MS2 run on ordered Hf0.2Zr0.8N in C2/m, monoclinic finished: electronic DOS in a window of about ±0.4 eV centered on the Fermi energy = 0.308 states/eV per atom
DFT (PBE) run on platinum germanide Pt3Ge2 in Cmcm, orthorhombic, (100) surface plane, 3.5 Å film finished: mean nearest-neighbour distance = 2.402 Å, extent of the slab's atomic coordinates along the surface normal = 4.908 Å, min. internuclear distance = 2.370 Å
DFT (PBE) run on iridium aluminum silicide Ir2AlSi2 in P-3m1, trigonal, substitutional copper on the iridium site, 16.7% Cu finished: electronic DOS in a window of about ±0.4 eV centered on the Fermi energy = 0.148 states/eV per atom
PBE+D3 run on In2GaAsSb2 in Imm2, orthorhombic, (010) surface plane, 6.7 Å film finished: γ_surf = 0.58 J m-2
MACE-MPA-0 (machine-learned potential) run on Cd3GeS4 in R3m, rhombohedral finished: shear modulus (VRH average) = 19.94 GPa, Hill Young's modulus E_H = 53.25 GPa, single-crystal elastic constant C11 = 85.84 GPa, single-crystal elastic constant C12 = 43.43 GPa, single-crystal elastic constant C13 = 37.84 GPa, single-crystal elastic constant C33 = 76.59 GPa
DFT (PBE) run on magnesium mercury zinc oxide Mg2HgZnO4 in Amm2, orthorhombic, (010) surface plane, 15.9 Å film finished: γ_surf = 0.66 J m-2
AM05 run on Nb4CoSi in P4/mcc finished: electronic DOS in a window of about ±0.4 eV centered on the Fermi energy = 0.895 states/eV per atom
DFT (PBE) run on ordered PbS0.5Se0.5 in Pmmn, orthorhombic, substitutional arsenic on the selenium site, 1 in 8 finished: lattice parameter along the a axis = 4.306 Å, lattice parameter b = 6.097 Å, lattice constant c = 8.617 Å, avg. dopant–NN distance (6 neighbors) = 3.000 Å, atomic volume change ΔΩ/Ω_0 = -1.201 %
DFT-LDA run on WSSe in R3m, rhombohedral, sheet, 3 layers finished: computed band gap E_g = 0.50 eV; vs lab value: WSSe (R3m): optical gap 1.77 eV (film, 1 layer, 295 K, micro-photoluminescence peak)
DFT (PBE) run on titanium tantalum carbide TiTaC2 in R-3m, rhombohedral, (10-10) surface plane, 5.4 Å film (remark: doubtful: it includes the strain energy of another functional's geometry) finished: γ_surf = 3.92 J m-2
DFT (PBE) run on Ga3Al3P5As in Pmm2, Sn substituting for P (site 1 of 3), 1 in 10 finished: lattice parameter along the a axis = 3.922 Å, lattice parameter b = 11.96 Å, lattice constant c = 5.625 Å, avg. dopant–NN distance (4 neighbors) = 2.618 Å, atomic volume change ΔΩ/Ω_0 = 3.239 %
LAK run on HfGeTi2O8 in P3, trigonal, substitutional nitrogen on the oxygen site (next to 1 Hf and 1 Ti), 4.17% N finished: computed largest energy gap near the Fermi level = 2.831 eV